{"formula": "orthorhombic scandium barium tantalum oxide (ScBa2TaO6)", "sg": "Amm2", "case": "on the lattice of ScPb2TaO6", "xc": "PBEsol", "remark": "doubtful: two programs disagree under PBEsol", "calculated electronic band gap [eV]": 1.35, "experiment": "unstrained ScBa2TaO6 (Fm-3m): band gap = 4.66 eV (powder, diffuse reflectance)"}
{"formula": "hexagonal InSc3", "xc": "r2SCAN", "V/N [Å³/atom]": 23.2, "experiment": "volume = 23.13 Å³/atom (diffraction)"}
{"formula": "Ag2ZnPbSe4", "sg": "I-4", "xc": "SevenNet-0 (machine-learned potential)", "V/N [Å³/atom]": 28.1}
{"formula": "monoclinic HgNa2SeSiTe3", "sg": "Cm", "xc": "PBEsol", "remark": "doubtful: the gap is so narrow that the bands may be crossed or inverted", "calculated electronic band gap [eV]": 0.12}
{"formula": "monoclinic Al2BiInP2", "sg": "Cm", "xc": "r2SCAN", "Debye temperature derived from elastic moduli [K]": 311.1}
{"formula": "CdMg4S2Se3", "sg": "Imm2", "xc": "PBEsol", "remark": "without LO-TO splitting", "highest Γ-point phonon frequency [1/cm]": 354}
{"formula": "orthorhombic hafnium niobium germanide (HfNbGe2)", "sg": "Imm2", "xc": "r2SCAN", "V/N [Å³/atom]": 19.3}
{"formula": "rhombohedral ordered SnSi0.5Ge0.5Se3", "sg": "R3", "xc": "AM05", "DOS within ~0.4 eV of E_F [states/eV per atom]": 0.402, "ΔH_mix relative to SnGeSe3 (R-3) and SnSiSe3 (R-3) [meV per atom]": 8.862}
{"formula": "Ti2Al", "sg": "Cmcm", "case": "on the lattice of V2Al", "xc": "optB86b-vdW", "calculated electronic band gap [eV]": 0.00}
{"formula": "tetragonal intermetallic Zr4Ta4Ag3Au", "sg": "I4mm", "xc": "HSE06", "V/N [Å³/atom]": 19.2}
{"formula": "orthorhombic intermetallic HfRhNiCu", "sg": "Pmmm", "case": "-0.8% biaxial strain in the (001) plane", "xc": "PBEsol", "V/N [Å³/atom]": 13.5}
{"formula": "MgLi2SnSe3Te", "sg": "Cm", "xc": "HSE06", "remark": "doubtful", "m_h* (harmonic average over directions) [m_e]": 0.847}
{"formula": "tetragonal BiBrSr4Te2", "sg": "I4/mmm", "xc": "HSEsol", "calculated smallest direct gap [eV]": 1.501, "m_h* (harmonic average over directions) [m_e]": 0.402}
{"formula": "tetragonal magnesium zinc oxide (Mg5ZnO6)", "sg": "P4/mmm", "xc": "PET-MAD-S 1.6 (machine-learned potential)", "directionally averaged lattice thermal conductivity κ_L at 300 K [W/m·K]": 19.81, "phonon thermal conductivity κ_ph in the plane normal to c at 300 K [W/m·K]": 22.04, "phonon thermal conductivity along the c-axis at 300 K [W/m·K]": 15.34, "lattice thermal conductivity (κ_xx + κ_yy + κ_zz)/3 at 300 K with one isotope per element [W/m·K]": 20.93}
{"formula": "hexagonal barium aluminum oxide (BaAl2O4)", "sg": "P6322", "case": "+1.8% shear strain between [1-100] and [0001]", "xc": "r2SCAN", "remark": "without LO-TO splitting", "highest Γ-point phonon frequency [1/cm]": 967}
{"formula": "tetragonal intermetallic HfVGa", "sg": "P4/nmm", "xc": "PBEsol", "E_form [eV/atom]": -0.38}